{"formula": "B2 AlRu", "sg": "Pm-3m", "xc": "PET-MAD-S 1.6 (machine-learned potential)", "remark": "without LO-TO splitting", "highest-frequency Γ mode without LO–TO splitting [cm^-1]": 320}
{"formula": "B4AsN3", "sg": "P-43m", "xc": "GFN1-xTB (tight binding)", "remark": "without LO-TO splitting", "highest-frequency Γ mode without LO–TO splitting [cm^-1]": 1086}
{"formula": "Li2TaNbO6", "sg": "R-3", "xc": "PET-OMat-S (machine-learned potential)", "remark": "without LO-TO splitting", "highest-frequency Γ mode without LO–TO splitting [cm^-1]": 866}
{"formula": "cubic Cs₂CuBiF₆", "sg": "Fm3̄m", "xc": "MACE-MPA-0 (machine-learned potential)", "remark": "without LO-TO splitting", "highest-frequency Γ mode without LO–TO splitting [cm^-1]": 378}
{"formula": "L12-ordered Fe₃Au", "xc": "DFT (PBEsol)", "remark": "without LO-TO splitting", "highest-frequency Γ mode without LO–TO splitting [cm^-1]": 270}
{"formula": "NiCoB", "sg": "Fmmm", "xc": "PET-OMat-S (machine-learned potential)", "remark": "without LO-TO splitting", "highest-frequency Γ mode without LO–TO splitting [cm^-1]": 505}
{"formula": "hexagonal CsMgCl3", "sg": "P63/mmc", "case": "-4.5% biaxial strain in the (0001) plane, other dimensions held", "xc": "DFT (PBE)", "remark": "without LO-TO splitting", "highest-frequency Γ mode without LO–TO splitting [cm^-1]": 373}
{"formula": "rhombohedral ordered Mg₀.₅Hg₀.₅S", "sg": "R3m", "xc": "r2SCAN+rVV10", "remark": "without LO-TO splitting", "highest-frequency Γ mode without LO–TO splitting [cm^-1]": 365}
{"formula": "orthorhombic ordered Pt₂Ge₀.₅Si₀.₅", "sg": "Pmc2₁", "xc": "SevenNet-l3i5 (machine-learned potential)", "remark": "without LO-TO splitting", "highest-frequency Γ mode without LO–TO splitting [cm^-1]": 383}
{"formula": "trigonal ScInCS", "sg": "P3m1", "xc": "vdW-DF-cx", "remark": "without LO-TO splitting", "highest-frequency Γ mode without LO–TO splitting [cm^-1]": 616}
{"formula": "hexagonal ordered Ge₀.₅Sn₀.₅O₂", "sg": "P6₃mc", "xc": "r2SCAN meta-GGA", "remark": "without LO-TO splitting", "highest-frequency Γ mode without LO–TO splitting [cm^-1]": 1050}
{"formula": "Sr2Ca2Bi2O", "sg": "Imm2", "xc": "SevenNet-0 (machine-learned potential)", "remark": "without LO-TO splitting", "highest-frequency Γ mode without LO–TO splitting [cm^-1]": 273}
{"formula": "HfSiC2", "sg": "P63mc", "xc": "PET-MAD-S 1.6 (machine-learned potential)", "remark": "without LO-TO splitting", "highest-frequency Γ mode without LO–TO splitting [cm^-1]": 891}
{"formula": "rhombohedral SnCdSSe", "sg": "R3m", "case": "in the unit cell of SnGeSSe", "xc": "MACE-MPA-0 (machine-learned potential)", "remark": "without LO-TO splitting", "highest-frequency Γ mode without LO–TO splitting [cm^-1]": 185}
{"formula": "rock salt ZnTe", "observed": "ZnTe (zinc blende, F-43m): highest zone-centre phonon = 177 cm⁻¹ (single crystal, 300 K, off-resonance Raman)", "xc": "DFT (PBEsol)", "remark": "without LO-TO splitting", "highest-frequency Γ mode without LO–TO splitting [cm^-1]": 102}
{"formula": "rhombohedral ordered SnS₀.₅Se₀.₅", "sg": "R3̄m", "xc": "DFT-LDA", "remark": "without LO-TO splitting", "highest-frequency Γ mode without LO–TO splitting [cm^-1]": 185}
{"formula": "hexagonal GaAlNP", "sg": "P6̄m2", "xc": "SevenNet-0 (machine-learned potential)", "remark": "without LO-TO splitting", "highest-frequency Γ mode without LO–TO splitting [cm^-1]": 512}
{"formula": "beta-LiAl", "sg": "Fd-3m", "xc": "WC", "remark": "without LO-TO splitting", "highest-frequency Γ mode without LO–TO splitting [cm^-1]": 389}
{"formula": "orthorhombic perovskite BaTiO₃", "case": "under uniaxial strain of +1.5% in the [010] direction", "observed": "unstrained BaTiO3 (Amm2): highest zone-centre phonon = 532 cm⁻¹ (Raman scattering)", "xc": "rigid-ion Morse (force field)", "remark": "doubtful; without LO-TO splitting", "highest-frequency Γ mode without LO–TO splitting [cm^-1]": 643}
{"formula": "orthorhombic FeTeS", "sg": "Pmn2₁", "xc": "PET-OMat-S+D3(BJ) (machine-learned potential)", "remark": "without LO-TO splitting", "highest-frequency Γ mode without LO–TO splitting [cm^-1]": 355}
{"formula": "hexagonal MoN", "sg": "P6₃mc", "case": "at 8 GPa", "xc": "CHGNet 0.3.0 (machine-learned potential)", "remark": "without LO-TO splitting", "highest-frequency Γ mode without LO–TO splitting [cm^-1]": 602}
{"formula": "tetragonal Cu₂ClF", "sg": "P4/mmm", "xc": "DFT (PBEsol)", "remark": "without LO-TO splitting", "highest-frequency Γ mode without LO–TO splitting [cm^-1]": 330}
{"formula": "CsLiO", "sg": "Cmcm", "xc": "PBE+U+D3", "remark": "without LO-TO splitting", "highest-frequency Γ mode without LO–TO splitting [cm^-1]": 856}
{"formula": "rhombohedral ordered Cd₀.₅Zn₀.₅S", "sg": "R3m", "case": "in the unit cell of CdZnSe₂", "xc": "PET-OMat-S (machine-learned potential)", "remark": "without LO-TO splitting", "highest-frequency Γ mode without LO–TO splitting [cm^-1]": 252}
{"formula": "trigonal YScAlN₃", "sg": "P3m1", "xc": "PET-OMat-S (machine-learned potential)", "remark": "without LO-TO splitting", "highest-frequency Γ mode without LO–TO splitting [cm^-1]": 650}
{"formula": "CsAg3S2", "sg": "C2/m", "xc": "DFT (PBEsol)", "remark": "without LO-TO splitting", "highest-frequency Γ mode without LO–TO splitting [cm^-1]": 279}
{"formula": "AlPd6Au", "sg": "P4/mmm", "xc": "EAM (force field)", "remark": "without LO-TO splitting", "highest-frequency Γ mode without LO–TO splitting [cm^-1]": 269}
{"formula": "hexagonal Al₃Ge", "sg": "P6₃/mmc", "xc": "MACE-MPA-0 (machine-learned potential)", "remark": "without LO-TO splitting", "highest-frequency Γ mode without LO–TO splitting [cm^-1]": 218}
{"formula": "Li2PdO2", "sg": "Immm", "case": "+1% biaxial strain in the (100) plane", "xc": "RPBE", "remark": "without LO-TO splitting", "highest-frequency Γ mode without LO–TO splitting [cm^-1]": 540}
{"formula": "cubic NiSi₂", "sg": "Fm3̄m", "xc": "DFT (PBE)", "remark": "without LO-TO splitting", "highest-frequency Γ mode without LO–TO splitting [cm^-1]": 312}
{"formula": "trigonal Hg₃S₂Se", "sg": "P3m1", "xc": "PET-OMAD-S (machine-learned potential)", "remark": "without LO-TO splitting", "highest-frequency Γ mode without LO–TO splitting [cm^-1]": 269}
{"formula": "trigonal Ge₃C", "sg": "P3m1", "xc": "DFT (PBE)", "remark": "without LO-TO splitting", "highest-frequency Γ mode without LO–TO splitting [cm^-1]": 589}